First-principles data

[DFT-PBE] cubic SrHfO3 (No. 221): heat of formation = -3.38 eV per atom; vs experiment: SrHfO3 (Pnma): formation enthalpy -1784 kJ/mol, or -3.697 eV/atom (298 K, Kubaschewski's thermochemical tables)
[DFT-PBE] PbSrCrBiSe6 (F-43m): heat of formation = -0.36 eV per atom
[SevenNet-l3i5 (machine-learned potential)] CaPbF4 (R-3m): heat of formation = -3.19 eV per atom
[DFT-PBEsol] Mn2Te3 (No. 148): heat of formation = -0.13 eV per atom
[DFT-PBEsol] Ga6PAs3Sb2 (No. 156) (remark: doubtful: it includes the strain energy of another functional's geometry): heat of formation = -0.04 eV per atom
[PET-OMat-S (machine-learned potential)] W2Ni3Co3 (No. 38): heat of formation = -0.07 eV per atom
[PBE+U] V2RhO5 (No. 63): heat of formation = -2.02 eV per atom
[RPBE] Ca4PSbO (No. 38), Amm2-ordered, unlike-pair fraction 67% (remark: doubtful: it includes the strain energy of another functional's geometry): heat of formation = -1.53 eV per atom
[rVV10] Ge2SbAsTe5 (No. 156) (remark: doubtful: it includes the strain energy of another functional's geometry): heat of formation = -0.06 eV per atom
[DFT (LDA)] VSSe (P3m1) (remark: doubtful): heat of formation = -0.89 eV per atom
[DFT (LDA)] Hf3SnO8 (Cmmm) (remark: doubtful: it includes the strain energy of another functional's geometry): heat of formation = -3.32 eV per atom
[AM05] ThIrPb (No. 189) (remark: doubtful: it includes the strain energy of another functional's geometry): heat of formation = -0.60 eV per atom
[PBE+D3] HgGa2S4 (No. 40) (remark: doubtful: it includes the strain energy of another functional's geometry): heat of formation = -0.59 eV per atom
[DFT (r2SCAN)] Ta2Zr3CN4 (I4/mmm) (remark: doubtful: it includes the strain energy of another functional's geometry): heat of formation = -1.38 eV per atom
[PET-MAD-S 1.6 (machine-learned potential)] Cu2ZnTiS4 (No. 121): heat of formation = -0.93 eV per atom
[PET-OMat-S (machine-learned potential)] TaSiC2 (P63mc): heat of formation = 0.08 eV per atom
[DFT-PBEsol] Ca2VPtO6 (No. 12): heat of formation = -2.23 eV per atom
[PBE+D3] GaAl2P3 (No. 36), Cmc21-ordered, unlike-pair fraction 56% (remark: doubtful: it includes the strain energy of another functional's geometry): heat of formation = -0.60 eV per atom
[DFT-PBE] GaB3N2As2 (P3m1) (remark: doubtful: it includes the strain energy of another functional's geometry): heat of formation = 0.04 eV per atom
[DFT (r2SCAN)] Sr2TiTaO6 (I4/m) (remark: doubtful: it includes the strain energy of another functional's geometry): heat of formation = -3.38 eV per atom
[DFT-PBE] Hf2ZrSiSe8 (No. 8): heat of formation = -0.90 eV per atom
[DFT (LDA)] LiInO2 (No. 166): heat of formation = -2.05 eV per atom
[rev-vdW-DF2] PbSnBr4 (P4/nmm) (remark: doubtful: it includes the strain energy of another functional's geometry): heat of formation = -0.95 eV per atom
[SCAN] Zr4C3N (No. 166) (remark: doubtful: it includes the strain energy of another functional's geometry): heat of formation = -1.32 eV per atom
[SevenNet-0 (machine-learned potential)] NaInO (F-43m): heat of formation = -0.63 eV per atom
[TPSS] PtNi5 (No. 10) (remark: doubtful: it includes the strain energy of another functional's geometry): heat of formation = 0.00 eV per atom
[SevenNet-0 (machine-learned potential)] RuNiGe2 (No. 4): heat of formation = -0.33 eV per atom
[PET-MAD-S 1.6 (machine-learned potential)] ordered InP0.75As0.25 (No. 25): heat of formation = -0.37 eV per atom
[DFT-PBE] PtNiGe (No. 119): heat of formation = -0.29 eV per atom
[DFT-PBE] Sc3InAl3N7 (No. 107) (remark: doubtful: it includes the strain energy of another functional's geometry): heat of formation = -1.36 eV per atom
[DFT (LDA)] ScB5N6 (P-62m) (remark: doubtful: it includes the strain energy of another functional's geometry): heat of formation = -1.27 eV per atom
[DFT (LDA)] GaB3As4 (R3m): heat of formation = 0.05 eV per atom